Calculated properties

h-BN (space group P6<sub>3</sub>/mmc), under uniaxial strain of +3% in the [1-100] direction by HSE06@PBE -> theoretical band gap 4.68 eV [expt.: unstrained BN (h-BN, P63/mmc): band gap 5.9 eV (approximate)]
monoclinic Sc<sub>2</sub>O<sub>3</sub> (space group C2/m) by DFT-PBEsol -> volume 11.9 Å³ per atom [expt.: Sc2O3 (Ia-3): volume 11.92 Å³/atom (diffraction)]
trigonal AlGa<sub>4</sub>InN<sub>6</sub> (space group P3m1) by DFT-PBEsol -> hole mass (harmonic mean over directions) 0.579 m_e
4H-SnS<sub>2</sub>, -1.6% (0001) biaxial strain by PBE+D3 -> theoretical band gap 1.04 eV [expt.: unstrained SnS2 (4-layer polytype, P63mc): band gap 2.22 eV (optical absorption)]
rhombohedral ordered AlP<sub>0.5</sub>As<sub>0.5</sub> (space group R-3m) by DFT-r2SCAN -> density of states within about 0.2 eV of the Fermi level 0.284 states/eV per atom, mean Fermi velocity 7.079 10⁵ m/s
GdBSiO5 (space group P3121) by PBE+U -> largest spin moment on one atom 6.840 μB
monoclinic ordered In<sub>0.75</sub>Al<sub>0.25</sub>N (space group Pm), under uniaxial strain of +1% in the [100] direction by DFT-PBEsol -> theoretical smallest direct gap 0.300 eV
trigonal ordered W<sub>0.5</sub>Mo<sub>0.5</sub>N (space group P3m1) by revPBE -> density of states within about 0.2 eV of the Fermi level 0.685 states/eV per atom, shear modulus (Hill average) 66.88 GPa, Young's modulus (Hill average) 185.6 GPa, elastic constant C11 328.6 GPa, elastic constant C12 194.7 GPa, elastic constant C13 235.6 GPa
orthorhombic Ni<sub>3</sub>Pt<sub>3</sub>Pd<sub>2</sub> (space group Pmmm) by DFT-PBE -> density of states within about 0.2 eV of the Fermi level 1.589 states/eV per atom, spin polarisation near the Fermi level -44.68 %, largest spin moment on one atom 0.745 μB
AlBr<sub>3</sub>, sheet, constrained to the IrBr<sub>3</sub> lattice by DFT-PBEsol -> ionization potential 7.06 eV
tetragonal In<sub>2</sub>Ru<sub>3</sub>Mn<sub>3</sub>C<sub>2</sub> (space group P4mm) by DFT (LDA) -> net magnetic moment 0.61 μB per atom
orthorhombic ReLa<sub>3</sub>O<sub>8</sub> (space group Cmcm), under uniaxial strain of +0.5% in the [100] direction by DFT-PBEsol -> energy relative to the unstrained cell 0.120 meV/atom, uniaxial stress, positive in tension 0.660 GPa
tetragonal Ru<sub>4</sub>Ag<sub>2</sub>PtNi (space group P4/mmm) by vdW-DF (remark: doubtful: it includes the strain energy of another functional's geometry) -> formation energy 0.70 eV per atom
trigonal MoReSSe<sub>3</sub> (space group P3m1) by PBE+D3(BJ) -> density 8.197 g/cm³, mean distance to the nearest neighbour 2.485 Å, lattice constant a 3.202 Å, lattice constant c 12.57 Å, mean distance from the Re site to its 6 nearest neighbours 2.529 Å
InGa2N3 (space group I-4m2), -2% biaxial strain in the (001) plane by HSE06@PBE -> theoretical smallest direct gap 1.824 eV
tetragonal In<sub>2</sub>ZnSe<sub>4</sub> (space group I-4) by DFT-PBEsol -> density 5.483 g/cm³, mean distance to the nearest neighbour 2.501 Å, lattice constant a 5.676 Å, lattice constant c 11.48 Å, mean distance from the Se site to its 3 nearest neighbours 2.556 Å [expt.: density 5.44 g/cm³ (defect chalcopyrite), a = 5.711, c = 11.42 Å (defect chalcopyrite, 298 K)]